{"compound": "Pd3PtCu4", "space_group": "Im-3m", "method": "r²SCAN", "calculated density [g/cm^3]": 12.03, "average distance from each atom to its closest neighbor [Å]": 2.583, "unit-cell edge length a [Å]": 5.965, "average distance d_avg from Pd to the 8 nearest atoms [Å]": 2.583, "average distance d_avg from Pt to the 8 nearest atoms [Å]": 2.583}
{"compound": "Sr4TaTi3O12", "space_group": "Im-3m", "system": "neutral Sr vacancy defect, 40-atom cell", "method": "GGA-PBEsol", "mean density of states in a window of roughly ±0.4 eV centred on E_F [states/eV per atom]": 0.000}
{"compound": "ordered Mg0.5Cd1.5TaPd9", "space_group": "I4mm", "method": "MACE-MPA-0 (machine-learned potential)", "bulk modulus K [GPa]": 143}
{"compound": "SrH2S2", "space_group": "P-3m1", "method": "HSEsol", "computed electronic band gap [eV]": 4.58}
{"compound": "SrNiGe2", "space_group": "R-3m", "system": "(11-20) surface, 4.0 Å film", "method": "r2SCAN+rVV10", "WF [eV]": 3.42}
{"compound": "ordered Hf0.5Ti0.5SSe", "space_group": "C2/m", "system": "P-on-S substitution, 1 in 12", "method": "HSE06+D3(BJ)", "computed E_LUMO − E_HOMO [eV]": 0.000}
{"compound": "TiTe2", "space_group": "P63mc", "method": "vdW-DF3-opt1", "computed electronic band gap [eV]": 0.00, "experiment": "TiTe2 (P-3m1): band gap 0 eV (metallic, no gap)"}
{"compound": "alpha-gadolinium(III) sulfide", "method": "GGA-PBEsol", "computed max. energy gap near E_F [eV]": 0.404, "computed E_LUMO − E_HOMO [eV]": 0.404, "experiment": "Gd2S3 (phase not stated): band gap 2.55 eV"}
{"compound": "CdTiTeO6(11-20) surface", "space_group": "P312", "system": "10.3 Å film", "method": "HSE", "γ_surf [J m-2]": 1.12}
{"compound": "PtIn6", "space_group": "P4/mmm", "system": "neutral Pt vacancy, 28-atom cell", "method": "OFR2", "mean density of states in a window of roughly ±0.4 eV centred on E_F [states/eV per atom]": 0.469}
{"compound": "Zr2Al2Si2C5", "space_group": "R-3m", "system": "neutral Si-on-Zr antisite, 33-atom cell, from the pure elements", "method": "LAK", "remark": "doubtful: it includes the strain energy of another functional's geometry", "formation enthalpy [eV]": 3.93}
{"compound": "Sn6SiO8", "space_group": "F-43m", "system": "Bi substituting for Sn, 16.7% Bi", "method": "WC", "remark": "doubtful", "net spin magnetisation per cell [Bohr magnetons]": 0.250, "largest local spin magnetic moment μ_spin [Bohr magnetons]": 0.021}